Crystal & Symmetry & Case & experimental value & Method & Remark & Result \\
\hline
GeH8 & I-4m2 & at 1 GPa & - & GW (G₀W₀@HSE06) & - & calculated energy gap 10.39 eV \\
tetragonal ordered Sn$_{0.5}$Ge$_{0.5}$S & P4/mmm & - & - & r2SCAN meta-GGA & - & ρ$_{calc}$ 4.790 g/cm3; average distance from each atom to its closest neighbor 2.807 Å; lattice parameter a 3.972 Å; length of lattice vector c 5.614 Å; mean distance d$_{avg}$ of the 6 nearest atoms from the S site 2.808 Å \\
orthorhombic ZnGaSnAs$_3$ & Imm2 & - & - & DFT (PBEsol) & - & E$_{form}$ -0.17 eV atom⁻¹ \\
hexagonal Nb$_4$ZnC$_2$As & P-6m2 & - & - & BEEF-vdW & - & electronic DOS in a window of about ±0.2 eV centered on the Fermi energy 0.368 states/eV per atom \\
murdochite-type Mg$_6$MnO$_8$ & - & - & - & r2SCAN meta-GGA & - & highest spin moment of any atom 2.857 μB \\
tetragonal NbCo$_4$Ge$_3$ & I4/mmm & - & - & DFT (PBEsol) & - & total magnetic moment per atom 0.30 μ_B/atom \\
orthorhombic Rh$_5$RuAl$_6$ & Cmmm & - & - & MS0 & - & calculated energy gap 0.00 eV \\
Hf2Co3NiSi4 & C222 & - & - & DFT (PBEsol) & - & Debye temperature from elastic wave velocities 479.2 K \\
Mg2GaVO6 & R3 & - & - & SevenNet-l3i5 (machine-learned potential) & - & elastic constant C$_{44}$ 52.92 GPa; ν$_{VRH}$ 0.329; polycrystalline P-wave velocity 7.302 km/s; polycrystalline shear wave velocity 3.689 km/s; Debye temperature from elastic wave velocities 564.5 K \\
rhombohedral Sb$_4$Se$_3$ & R-3m & biaxially strained by +3% in the (0001) plane & - & rev-vdW-DF2 & - & E(ε) − E(0) 11.24 meV/atom; mean in-plane normal stress in the tension-positive convention 2.152 GPa \\
trigonal CaLaAg$_2$Pb$_2$ & P-3m1 & - & - & DFT (PBEsol) & - & elastic constant C$_{33}$ 65.06 GPa; elastic constant C$_{44}$ 31.15 GPa; ν$_{VRH}$ 0.248; polycrystalline P-wave velocity 3.382 km/s; polycrystalline shear wave velocity 1.957 km/s; Debye temperature from elastic wave velocities 219.7 K \\
monoclinic Hf$_2$Ti$_4$AuSb & Pm & - & - & r2SCAN meta-GGA & - & atomic volume 18.3 Å3/atom \\
AsS2 & C2/m & +2% uniaxial strain along [010], other dimensions held & - & DSH & - & calculated energy gap 1.56 eV \\
tetragonal In$_5$CN$_4$ & I4/m & - & - & DFT (PBEsol) & - & electronic DOS in a window of about ±0.2 eV centered on the Fermi energy 0.461 states/eV per atom \\
thiourea phase V (CH$_4$N$_2$S) & - & 6 GPa & CH4N2S (Pnma) at ambient pressure: volume 11.27 Å³/atom (diffraction) & r2SCAN+D3(BJ) & - & atomic volume 8.3 Å3/atom \\
hexagonal silver bifluoride & P6$_3$/mmc & - & - & MS1 & - & atomic volume 14.5 Å3/atom \\
tetragonal HfNi$_2$Al$_5$ & I4/mmm & - & - & r2SCAN meta-GGA & - & E$_{form}$ -0.59 eV atom⁻¹ \\
cubic SiC$_2$N$_4$ & Pn-3m & (001) plane strained biaxially by +3%, remaining dimensions unchanged & - & HSE06 hybrid DFT & - & calculated direct band gap 5.546 eV; E(ε) − E(0) 24.76 meV/atom; mean in-plane normal stress in the tension-positive convention 6.220 GPa \\
B27-titanium monoboride & - & - & Young's modulus 467 GPa (whisker) & r2SCAN meta-GGA & - & electronic DOS in a window of about ±0.2 eV centered on the Fermi energy 0.458 states/eV per atom; arithmetic mean of the Voigt and Reuss shear moduli 202.3 GPa; Young's modulus (Voigt–Reuss–Hill average) 462.4 GPa; ν$_{VRH}$ 0.143; polycrystalline P-wave velocity 10.27 km/s; polycrystalline shear wave velocity 6.633 km/s \\
rhombohedral cadmium cyanamide & R-3m & - & volume 13.10 Å³/atom (diffraction) & revTPSS & - & atomic volume 13.5 Å3/atom \\
tetragonal ordered Sr$_2$Ir$_2$GaSi$_{0.5}$Ge$_{0.5}$ & I4mm & - & - & r2SCAN meta-GGA & - & E$_{form}$ -0.69 eV atom⁻¹ \\
tetragonal FeRu$_5$Si$_4$ & P4/mmm & - & - & optB88-vdW & not the ground state & total magnetic moment per atom 0.37 μ_B/atom \\
cubic V$_3$PtN & Pm-3m & - & - & r2SCAN meta-GGA & - & electronic DOS in a window of about ±0.2 eV centered on the Fermi energy 0.898 states/eV per atom; arithmetic mean of the Voigt and Reuss shear moduli 121.9 GPa; Young's modulus (Voigt–Reuss–Hill average) 317.6 GPa; elastic constant C$_{11}$ 448.2 GPa; elastic constant C$_{12}$ 177.9 GPa; elastic constant C$_{44}$ 113.8 GPa \\
cubic cobalt & Im-3m & - & - & PET-OMat-S (machine-learned potential) & - & total-energy difference E − E_Pm-3n 1.97 meV/atom \\